Calculated properties

At the TM level, FrKAlAgCl6 [F-43m, no. 216] (remark: doubtful) shows a hole eff. mass (directional harmonic avg.) of 1.127 mₑ.

At the DFT (PBEsol) level, MgZn3O4 [Pm, no. 6] shows a smallest first-neighbour distance of oxygen of 1.960 Å and a distance from oxygen to the furthest atom in its first coordination sphere of 1.991 Å.

At the HSE06 hybrid DFT level, Mg4SiGe3P2As6 [P1, no. 1] shows a calculated band gap of 1.92 eV.

At the r2SCAN+SOC level, WN [I41md] shows an average volume per atom of 10.2 Å³/atom. Experiment gives WN (P-6m2) a volume of 10.23 Å³/atom (diffraction).

At the HSE06 hybrid DFT level, Ca2MgRh2 [Immm, no. 71] shows a compression modulus of 67 GPa.

At the r2SCAN meta-GGA level, In2Al2PAs3 [Cmmm, no. 65] (under 2 GPa pressure) shows a distance from indium to the furthest atom in its first coordination sphere of 2.731 Å and a relative volume change of -2.271 %.

According to SCAN+rVV10, CdSe [P63/mmc] (started as C2/m) has an E_form of -0.57 eV/atom. In experiments on CdSe (hexagonal, P63mc), the formation enthalpy is -136 kJ/mol.

According to optPBE-vdW, Nb2Pt [P4/nmm, no. 129] has a calculated band gap of 0.00 eV. As measured, Nb2Pt (P42/mnm) has a band gap of 0 eV (a metal, no gap).

According to HSE06 hybrid DFT, Pb2ZnGe2O7 [P-42_1m, no. 113] (under 3 GPa pressure) has a calculated smallest valence-to-conduction band gap at the same k-point of 3.439 eV and a median of the energy distribution of optical transitions of 8.790 eV.

According to HSE06 hybrid DFT, PbZn5Se2Te4 [P3m1, no. 156] (in the HgZn5Se2Te4 lattice) has a ⟨dNN⟩ of 2.575 Å and an average nearest-neighbor distance at the 4-coordinate Pb site of 3.041 Å.

According to DFT (PBEsol), Mg3S2Se [R3m, no. 160] has an elastic modulus C13 of 38.86 GPa, an elastic modulus C33 of 80.52 GPa, an elastic modulus C44 of 15.08 GPa, a Poisson's ratio (Hill) of 0.360, a longitudinal sound speed in the polycrystalline material of 5.491 km s⁻¹ and a transverse sound velocity vt of the polycrystalline aggregate of 2.569 km s⁻¹.

According to MACE-MPA-0 (machine-learned potential), CaGdIrPt [Amm2] has a lowest ω_opt(Γ) (< 0 if imaginary) of 69.33 1/cm.

According to AM05, VCr2InB4 [Pmmm] has an electronic DOS in a window of about ±0.2 eV centered on the Fermi energy of 0.520 states/eV per atom.

At the rMS-RPBEl level, Ti2CoZn [P4/mmm, no. 123] shows an electronic DOS in a window of about ±0.2 eV centered on the Fermi energy of 0.901 states/eV per atom and a mean Fermi speed of 2.574 10⁵ m/s.

According to HSE06 hybrid DFT, Mo3Pt12Al [P4/mmm] has a magnetization M of 0.35 Bohr magnetons per atom.

At the vdW-DF3-opt1 level, YScAu2Cd2 [P4/mmm, no. 123] (-1.5% isotropic strain within the (110) plane) shows an electronic DOS in a window of about ±0.2 eV centered on the Fermi energy of 0.475 states/eV per atom.

At the r2SCAN meta-GGA level, W2Ir6SiGe3 [I4mm] shows a density of 17.01 g/cc, a ⟨dNN⟩ of 2.645 Å, an a of 4.013 Å, a lattice parameter c of 21.42 Å and an average distance from the Ir site to its first coordination shell of 2.810 Å.

According to PET-OMat-S (machine-learned potential), Ti3MoAl2 [P4/mmm, no. 123] has an average volume per atom of 16.2 Å³/atom.

According to HSE12s, RuIr6Ni [P4/mmm] has an electronic DOS in a window of about ±0.2 eV centered on the Fermi energy of 0.642 states/eV per atom.

According to AM05, fluorite-type PtSn2 (shear strain of +6.75% between the [110] and [001] directions) has an electronic DOS in a window of about ±0.2 eV centered on the Fermi energy of 0.358 states/eV per atom, a mean Fermi speed of 8.264 10⁵ m/s, a total energy per atom referenced to zero strain of 9.507 meV atom⁻¹ and a τ of 2.003 GPa.

According to r2SCAN+D3(BJ), C3H6N8O [P21/c] (at 1 GPa) has a lowest ω_opt(Γ) (< 0 if imaginary) of 55.95 1/cm.

According to PET-OMat-S (machine-learned potential), LiNaBi2Se4 [P2/m, no. 10] has an average volume per atom of 26.2 Å³/atom.

At the TM level, NiAuIn4 [P4/mmm, no. 123] shows an average volume per atom of 21.0 Å³/atom.

According to DFT-LDA, Sr2MgSe3 [P-3m1, no. 164] has an E_form of -1.80 eV/atom.